[DFT (PBE)] MnP-type NiSi (Pnma), +1% biaxial strain in the (001) plane: cell parameter a = 5.243 Å, b-axis lattice constant = 3.391 Å, cell length c = 5.567 Å, density = 5.823 g/cm^3, avg. NN distance rNN = 2.296 Å, smallest first-neighbour distance of silicon = 2.296 Å [experiment: NiSi (Pnma): a = 5.15, b = 3.35, c = 5.6 Å (powder, X-ray diffraction, on the paper's own axes); unstrained NiSi (B31 (MnP type), Pnma): density = 5.86 g/cm³]
[DFT (PBE)] orthorhombic molybdenum hemicarbide, P = 7.5 GPa: electronic DOS in a window of about ±0.4 eV centered on the Fermi energy = 0.572 states/eV per atom
[MACE-MPA-0 (machine-learned potential)] Ca4BiSbO (I4mm, #107): formation enthalpy = -1.61 eV atom⁻¹
[BLYP+U] Y2GeSiO7 (Cm) (remark: doubtful): hole eff. mass (directional harmonic avg.) = 2.875 m₀
[PET-OMat-S+D3(BJ) (machine-learned potential)] TaNbP2 (C2): bulk modulus B = 208 GPa
[MACE-MPA-0 (machine-learned potential)] W3MoC4 (Imm2): lowest optical-branch frequency at the BZ center (negative for an imaginary mode) = 143.5 1/cm
[GW (G0W0@PBE)] w-boron nitride, under biaxial strain of +1.6% in the (10-10) plane, other dimensions fixed: calculated direct gap Eg,dir = 10.10 eV [experiment: BN (hexagonal (layered), P63/mmc): smallest direct gap = 6.42 eV (film, 300 K, photocurrent excitation spectroscopy)]
[DFT (PBE)] BaPbTi2O6 (P4/mmm, #123), (110) in-plane biaxial strain of +1%: cell parameter a = 4.007 Å, cell length c = 8.065 Å, density = 6.877 g/cm^3, avg. NN distance rNN = 2.164 Å, smallest first-neighbour distance of titanium = 1.985 Å, distance from Ti to its farthest first-shell neighbor = 2.048 Å
[r2SCAN meta-GGA] SnPb4CGe4 (R3m, #160): average volume per atom = 28.7 Å3/atom
[MACE-MPA-0 (machine-learned potential)] CdCo6Ge6 (P6/mmm, #191): c44 = 34.58 GPa, ν_VRH = 0.336, vL (polycrystal) = 5.247 km s⁻¹, shear sound speed (polycrystalline) = 2.608 km s⁻¹, Debye temperature from elastic wave velocities = 366.5 K
[r2SCAN meta-GGA] MgCd2NiO4 (P3m1, #156): magnetic moment = 0.26 μ_B/atom
[DFT (PBE)] SmPtSi3 (I4mm, #107), under biaxial strain of -1.5% in the (001) plane, other dimensions fixed: calculated band gap Eg = 0.00 eV